compound; space group; case; method; result; expt.
Cu4CsSe3; P4/mmm, No. 123; -; GGA-PBE; volume 21.7 Å³ per atom; -
C in Al17Ga29B2N48 at −0.85% strain; -; -; r²SCAN (Freysoldt); "(+/−) depth 0.0135 eV; correlation energy U 0.0602 eV"; -
GaNiLa; Pnma, No. 62; -; r2SCAN meta-GGA; volume 19.6 Å³ per atom; GaNiLa (P21/c): volume 20.64 Å³/atom (diffraction)
α-Ca2P2O7; -; -; r2SCAN meta-GGA; calculated least direct gap 6.32 eV; -
Sn2Rb2O3; Pmma, No. 51; -; HSE06 hybrid DFT; calculated least direct gap 2.25 eV; -
LaCoSi2; Cmcm; (110) surface; r2SCAN meta-GGA; work function 2.73 eV; -
Ga2In2As3P deformed to −1.2% strain; -; -; GGA-PBEsol; energy above the binaries 36.4 meV per atom; -
OsPS(100); P21/c, No. 14; -; r2SCAN meta-GGA; surface energy 1.31 J/m²; -
NaBaSb; P-62m; -; HSE06 hybrid DFT; calculated least direct gap 1.37 eV; -
NaYMgCl6; C2; -; r²SCAN+rVV10; net moment 0.00 μB per atom; -
Nb2PdSe6; C2/m, No. 12; -; HSE06 hybrid DFT; calculated band gap 0.00 eV; -
U2HgO7(01-12); R-3m, No. 166; -; r²SCAN+rVV10; surface energy 0.88 J/m²; -
MgTlCl3; Pnma, No. 62; -; r²SCAN+U, scaled to measurement; energy of Mn²⁺'s emission from r2SCAN+U 1.94 eV; -
UWO6; Fm-3m; -; r2SCAN meta-GGA; net moment 0.00 μB per atom; -
InPt2Pd2; C2/m, No. 12; -; r2SCAN meta-GGA; energy of formation -0.37 eV per atom; -
RuZrSb; F-43m, No. 216; -; r²SCAN+rVV10; volume 20.8 Å³ per atom; -
VO(BO3); P3; -; DD-r²SCANH; excess of the least direct gap over the band gap by DD-r2SCANH 0.51 eV; -
Al(OH)2Cl·2H2O; C2/c, No. 15; -; r²SCAN+rVV10; energy of formation -1.54 eV per atom; -
Na4SiO4; Cmcm, No. 63; -; r2SCAN meta-GGA; volume 12.7 Å³ per atom; Na4SiO4 (P-1): volume 12.71 Å³/atom (diffraction)
RuScGe(11-21); P-62m, No. 189; -; PET-MAD; "transition-state energy for splitting N2 by a learned potential, which relaxed the structures 0.51 eV; adsorption energy of whole N2 by a learned potential, which relaxed the structures -0.99 eV; energy of N2's fragments side by side by a learned potential, which relaxed the structures -1.00 eV"; -
CuGaSe2, doped with 10^16 cm⁻³ Na, grown at 600 °C with anion share 1 and copper share 1; -; -; HSE (33% exact exchange) defect energies with mass action; log10 of the compensating charge per cm³ 15.81; -
Ru2Al3; I4/mmm; -; r2SCAN meta-GGA; "density 6.97 g/cm³; energy above competing phases -20 meV/atom; cohesive energy 5.44 eV/atom; states at Fermi level 0.24 per eV per atom"; -
CoDySi; Pnma, No. 62; -; r2SCAN meta-GGA; volume 16.5 Å³ per atom; volume 16.86 Å³/atom (diffraction)
ZrNiS2; P2/m, No. 10; -; r2SCAN meta-GGA; energy of formation -1.35 eV per atom; -
Cu2CeO3; P63cm, No. 185; -; HSE06 hybrid DFT; calculated band gap 2.18 eV; -
TaW; P4/nmm; -; GGA-PBE; "density 17.75 g/cm³; energy above competing phases -16 meV/atom; cohesive energy 8.34 eV/atom; states at Fermi level 0.62 per eV per atom"; -
H2N-Si-S-Si(O)-OH dimer structure at a strain of −0.5%; -; -; GGA-PBE; strain and crowding energy 0.88 eV per dimer; -
BiRhLi(110); F-43m, No. 216; -; r²SCAN+rVV10; work function 3.87 eV; -
LaThTc4; P-3m1; (0001) surface, another cut; GGA-PBE; surface energy 1.20 J/m²; -
CsAlSiO4; P63; -; r2SCAN meta-GGA; energy of formation -3.02 eV per atom; -
TlHfSe2; P-3m1; -; r²SCAN+rVV10; volume 25.4 Å³ per atom; -
δ-SnAu; P63/mmc, No. 194; -; r2SCAN meta-GGA; volume 23.0 Å³ per atom; volume 22.35 Å³/atom (diffraction)